DFT results

Q: What does HSE06 give for AgCuIn2S8Sn2 in Imm2?
A: The calculated band-gap energy is 1.38 eV.

Q: What does HSE06+D3 give for GaInO4Zn in P2_1/m?
A: The calculated band-gap energy is 2.92 eV.
In experiments on GaInO4Zn (R-3m), the band gap is 3.27 eV (powder, optical gap).

Task: estimate the PBEsol result for L21 Au2InTh.
Answer: calculated band-gap energy 0.00 eV

Task: estimate the r²SCANh result for CrIn5Lu6O18 in Cm.
Answer: calculated band-gap energy 2.21 eV

Q: What does r²SCAN+rVV10 give for OsP4Si4 in P1?
A: The calculated band-gap energy is 1.60 eV.

Q: What does GW (G0W0 from r²SCAN) give for BaBi2O6 in P-31m (start: r²SCAN)?
A: The calculated band-gap energy is 3.17 eV.
Measurements on BaBi2O6 (P-31m) find an optical gap of 2.6 eV (diffuse reflectance).

Q: What does r2SCAN give for C15ClNb4Zr12 in R3m (no spin)?
A: The calculated band-gap energy is 0.00 eV.

Task: estimate the r2SCAN result for BaCN2 in I4/mcm.
Answer: calculated band-gap energy 3.05 eV